Computed values

Rb2SnCl6 [#225] by the RPA on formation and cohesion (on r2SCAN's orbitals) (remark: from white Sn) => RPA formation energy -1.75 eV atom⁻¹; vs experimental value: formation enthalpy = -1529 kJ/mol, or -1.761 eV/atom (powder, 298 K, solution calorimetry)
CaAg2GeSe4 [P-42m] by r2SCAN => mass density 4.81 g/cm^3, energy relative to the most stable decomposition products 111 meV/atom, cohesive energy E_c 3.38 eV atom⁻¹